GaAl3P3As (R3m), +1.2% uniaxial strain along [0001] / r2SCAN+D3(BJ) / hole effective mass m_h* harmonically averaged over directions: 0.324 m₀
alpha-quartz SiO2 (P3221), (0001) in-plane biaxial strain of -3% / DFT-PBEsol / calculated direct gap E_g,dir: 6.070 eV [lab value: unstrained SiO2 (P42/mnm): optical gap 8.75 eV (single crystal, 290 K, optical absorption threshold)]